DFT results

Formula & Symmetry & Case & experiment & Theory & Remark & Result \\
\hline
ordered Mg0.5Cd0.5Te & R3m, No. 160 & -3% biaxial strain in the (0001) plane & - & PET-OMat-S (machine-learned potential) & - & cell volume per atom 34.1 Å3/atom \\
monoclinic NaOH & - & -2% uniaxial strain along [100] & unstrained NaOH (P21/m): volume = 10.98 Å³/atom (diffraction) & PBE+D3(BJ) & - & cell volume per atom 10.0 Å3/atom \\
Ba2TiRuO6 & P4/mmm, No. 123 & - & - & DFT (r2SCAN) & doubtful & maximum spin magnetic moment on a single atom 1.115 Bohr magnetons \\
ordered Ta1.5Nb0.5O5 & Pm, No. 6 & - & - & DFT (PBE) & - & electron effective mass m* 0.69 m_e \\
Hf2PbSiO8 & I-4m2, No. 119 & - & - & HSEsol & - & calculated energy gap 3.67 eV \\
WAs2 & I4/mmm, No. 139 & - & - & DFT-LDA & - & electronic DOS in a window of about ±0.2 eV centered on the Fermi energy 0.625 states/eV per atom; average Fermi velocity 5.646 10⁵ m/s \\
cubic perovskite PbSnO3 & Pm-3m & - & PbSnO3 (Fd-3m): volume = 15.39 Å³/atom (diffraction) & rev-vdW-DF2 & - & cell volume per atom 14.2 Å3/atom \\
Pt2PdNiSi4 & Pm, No. 6 & at 20 GPa & - & DFT (PBE) & - & a-axis lattice constant 5.338 Å; lattice constant b 3.434 Å; c lattice constant 5.769 Å; D_calc 10.48 g/cc; mean nearest-neighbor separation 2.338 Å; shortest Pt–X distance (X in the first shell) 2.329 Å \\